{"compound": "silica (SiO2)", "space_group": "I-4", "method": "rigid-ion Morse (force field)", "remark": "doubtful", "volume [Å^3/atom]": 17.6, "experimental value": "SiO2 (P3221): volume 13.03 Å³/atom (diffraction)"}
{"compound": "silver aluminum telluride (AgAlTe2)", "space_group": "Pmn21", "system": "-1.6% biaxial strain in the (100) plane", "method": "HSE06 hybrid DFT", "volume [Å^3/atom]": 30.6, "experimental value": "unstrained AgAlTe2 (I-42d): volume 29.31 Å³/atom (diffraction)"}
{"compound": "Ba2AuTlO4", "space_group": "P4/mmm", "method": "r2SCAN meta-GGA", "volume [Å^3/atom]": 19.7}
{"compound": "Eu2FeH6", "space_group": "Fm-3m", "method": "MACE-MPA-0 (machine-learned potential)", "volume [Å^3/atom]": 10.6}
{"compound": "Pb3CdTe4", "space_group": "Pmmm", "system": "+1% biaxial strain in the (001) plane", "method": "HISS+SOC", "volume [Å^3/atom]": 32.9}
{"compound": "silver metasilicate (Ag2SiO3)", "space_group": "P21/c", "method": "r2SCAN meta-GGA", "volume [Å^3/atom]": 14.0, "experimental value": "Ag2SiO3 (P212121): volume 13.35 Å³/atom (diffraction)"}
{"compound": "CsRbHCl", "space_group": "R3m", "system": "+1.6% biaxial strain in the (0001) plane", "method": "WC", "volume [Å^3/atom]": 33.9}
{"compound": "In3Al2GaSb6", "space_group": "P31m", "system": "+1.5% biaxial strain in the (0001) plane", "method": "PBE0-1/3", "volume [Å^3/atom]": 32.4}
{"compound": "BaTaNO2", "space_group": "P4mm", "method": "WC", "volume [Å^3/atom]": 14.0}
{"compound": "HfTiCN", "space_group": "Pmma", "method": "DFT (PBEsol)", "volume [Å^3/atom]": 10.9}
{"compound": "3R-molybdenum diselenide", "system": "+1.5% uniaxial strain along [11-20]", "method": "rev-vdW-DF2", "volume [Å^3/atom]": 20.7}
{"compound": "CsSnCO3F", "space_group": "P-6m2", "method": "r2SCAN meta-GGA", "volume [Å^3/atom]": 17.5}
{"compound": "GeTa3C3Sn", "space_group": "Amm2", "method": "PET-OMat-S (machine-learned potential)", "volume [Å^3/atom]": 17.2}
{"compound": "Cd2GeSiAs2P2", "space_group": "C2", "method": "PET-OMAD-S (machine-learned potential)", "volume [Å^3/atom]": 22.9}
{"compound": "Mg2BN2Cl", "space_group": "C2/c", "method": "MACE-MPA-0 (machine-learned potential)", "volume [Å^3/atom]": 15.4, "experimental value": "Mg2BN2Cl (Pbca): volume 14.26 Å³/atom (diffraction)"}
{"compound": "ZnSe2C2O6F6", "space_group": "R-3", "method": "r²SCAN+D3(BJ)", "volume [Å^3/atom]": 13.9}
{"compound": "In2Ga2AlP5", "space_group": "R3m", "method": "DFT (PBEsol)", "volume [Å^3/atom]": 22.2}
{"compound": "Y2ScRh3Ni3In3", "space_group": "Imm2", "system": "-0.5% biaxial strain in the (010) plane", "method": "HSE12s", "volume [Å^3/atom]": 16.8}
{"compound": "AlIn2N3", "space_group": "Imm2", "method": "PET-MAD-S 1.6+D3(BJ) (machine-learned potential)", "volume [Å^3/atom]": 13.5}
{"compound": "hexagonal zinc telluride", "space_group": "P63mc", "system": "-1.2% biaxial strain in the (0001) plane", "method": "Stillinger-Weber (force field)", "volume [Å^3/atom]": 28.0, "experimental value": "unstrained ZnTe (P63mc): volume 27.59 Å³/atom (diffraction)"}
{"compound": "thallium fluoride (TlF)", "space_group": "P4/nmm", "system": "at 1 GPa", "method": "DFT-LDA", "volume [Å^3/atom]": 18.4, "experimental value": "TlF (P4/nmm) at ambient pressure: volume 21.91 Å³/atom (diffraction)"}
{"compound": "Pd4InGaAl4", "space_group": "C2/m", "method": "r2SCAN meta-GGA", "volume [Å^3/atom]": 16.7}
{"compound": "MgCdTe2", "space_group": "R3m", "method": "BEEF-vdW", "volume [Å^3/atom]": 36.0}
{"compound": "PdAl", "space_group": "P213", "method": "optB88-vdW", "volume [Å^3/atom]": 14.8}
{"compound": "tantalum nitride (TaN)", "space_group": "Pm-3m", "method": "r2SCAN meta-GGA", "volume [Å^3/atom]": 12.7, "experimental value": "TaN (P6/mmm): volume 11.31 Å³/atom (diffraction)"}
{"compound": "CaAgPtGe2", "space_group": "I-4m2", "method": "DFT (PBEsol)", "volume [Å^3/atom]": 19.2}
{"compound": "ZrTa2Rh9", "space_group": "P-3m1", "method": "BEEF-vdW", "volume [Å^3/atom]": 15.2}
{"compound": "chalcopyrite copper aluminum disulfide", "space_group": "I-42d", "system": "+3% uniaxial strain along [001]", "method": "PET-MAD-S 1.6 (machine-learned potential)", "volume [Å^3/atom]": 18.5, "experimental value": "unstrained CuAlS2 (I-42d): volume 18.38 Å³/atom (diffraction)"}
{"compound": "LiSc2TaO6", "space_group": "R3", "system": "+1.5% biaxial strain in the (0001) plane", "method": "DFT (PBEsol)", "volume [Å^3/atom]": 11.6}
{"compound": "Cu2Ga2Se3S", "space_group": "C2", "method": "HSE06 hybrid DFT", "volume [Å^3/atom]": 21.3}
{"compound": "Mn2NiPt9", "space_group": "P-3m1", "method": "PET-OMat-S (machine-learned potential)", "volume [Å^3/atom]": 14.9}
{"compound": "ZnBe4Se2Te3", "space_group": "I-4m2", "method": "DFT (PBEsol)", "volume [Å^3/atom]": 21.0}